First-principles data

Task: estimate the DFT-HSE06 result for CSnYZr [P3̄m1, #164].
Answer: calculated band gap 0.00 eV

Task: estimate the rVV10 result for Bi4S3 [R-3m].
Answer: calculated band gap 0.00 eV

Task: estimate the DFT-HSE06 result for LaMoN3 [Pmc21] (-0.8% uniaxial strain along [010]).
Answer: calculated band gap 1.43 eV

Task: estimate the DFT-HSE06 result for ordered PbGeS₀.₅Te₁.₅ [R3m, #160].
Answer: calculated band gap 1.01 eV

Q: What does sX-LDA give for ordered In₀.₂Al₀.₈Sb₀.₂As₀.₈ [Imm2, #44]?
A: The calculated band gap is 1.25 eV.

Q: What does PBEsol+D3(BJ) give for AgCuSn [R3̄m, #166]?
A: The calculated band gap is 0.00 eV.

Q: What does DFT-HSE06 give for Cl₅FFrPt [Cm, #8]?
A: The calculated band gap is 0.00 eV.

Task: estimate the vdW-DF-cx result for Au₃Br₆CsRb₂ [C2/m, #12] (on the lattice of CsK2Au3Br6).
Answer: calculated band gap 3.19 eV

Q: What does DFT (LDA) give for Al₂LiTi₃ [Cmmm, #65]?
A: The calculated band gap is 0.00 eV.

Q: What does QSGW give for AsF₄K [C2, #5]?
A: The calculated band gap is 9.65 eV.

Task: estimate the DFT-r2SCAN result for MoNi₃Ru₃Ti [P4mm, #99].
Answer: calculated band gap 0.00 eV

Task: estimate the SOGGA result for CFe₂Ga₂Y [P4/mmm, #123] (+3% biaxial strain in the (001) plane, other dimensions held).
Answer: calculated band gap 0.00 eV

Task: estimate the LAK result for AsGa₆NP₄ [P3m1, #156] (remark: doubtful: the cell isn't fully relaxed).
Answer: calculated band gap 0.00 eV

Task: estimate the DFT-HSE06 result for Mo4CuGa [I422].
Answer: calculated band gap 0.00 eV

Q: What does DFT-PBEsol give for Sc3Zn4Si2 [P-62m]?
A: The calculated band gap is 0.00 eV.

Q: What does DFT-HSE06 give for BaCd₂P₂ [P3̄m1, #164]?
A: The calculated band gap is 1.35 eV.
Measurements on it find a band gap of 1.51 eV (extrapolated with Varshni's formula, for 0 K, by photoluminescence).

Task: estimate the r²SCAN+SOC result for SbSeY₂ [C2/m, #12].
Answer: calculated band gap 0.00 eV

Q: What does DFT-HSE06 give for BeCN₂ [I4̄m2, #119] (+3% biaxial strain in the (001) plane)?
A: The calculated band gap is 5.18 eV.

Task: estimate the HSEsol+SOC result for CsZn2 [Imma] (on the lattice of CsHg2).
Answer: calculated band gap 0.00 eV

Task: estimate the GW (G₀W₀@r²SCAN) result for LaSc2In2N5 [C2/m].
Answer: calculated band gap 2.25 eV

Task: estimate the r²SCAN+D3(BJ)-ATM result for AlBP₂ [P4̄m2, #115] (on the lattice of AlBAs2).
Answer: calculated band gap 1.12 eV

Task: estimate the DFT-PBEsol result for Au₂HgS₃SiTe [Cm, #8] (+2.25% biaxial strain in the (001) plane).
Answer: calculated band gap 0.00 eV

Q: What does DFT-r2SCAN give for AgCu₂Pt [Cmmm, #65]?
A: The calculated band gap is 0.00 eV.

Q: What does TM give for AgPtW [P4/nmm, #129] (+2.4% biaxial strain in the (001) plane, other dimensions held)?
A: The calculated band gap is 0.00 eV.

Q: What does DFT-HSE06 give for Na2SrGeI6 [R3]?
A: The calculated band gap is 3.77 eV.

Q: What does DFT-r2SCAN give for BaCaFP [P4/nmm, #129]?
A: The calculated band gap is 1.91 eV.

Q: What does PBEsol+D3(BJ) give for AsZn [Pbca, #61]?
A: The calculated band gap is 0.29 eV.
Experimentally, AsZn (Pbca) has a band gap of 0.9 eV (diffuse reflectance).

Task: estimate the DFT (LDA) result for 2H-Se₂W (+2.25% shear strain between [1-100] and [11-20]).
Answer: calculated band gap 0.83 eV
Experiment gives unstrained Se2W (2H, P63/mmc) a band gap of 1.2 eV (bulk, indirect).

Q: What does optB88-vdW give for PtTe [R3̄m, #166] (+1.6% biaxial strain in the (0001) plane, other dimensions held)?
A: The calculated band gap is 0.00 eV.
In the lab, unstrained PtTe (R-3m) shows a band gap of 0 eV (a metal, no gap).

Q: What does DFT-HSE06 give for MgIn2Se2Te2 [C2]?
A: The calculated band gap is 1.87 eV.

Task: estimate the DFT-HSE06 result for AuLa₂Zn [Pm, #6].
Answer: calculated band gap 0.00 eV

Q: What does HISS+SOC give for Ag₃Ca₂Sn [R3̄m, #166]?
A: The calculated band gap is 0.00 eV.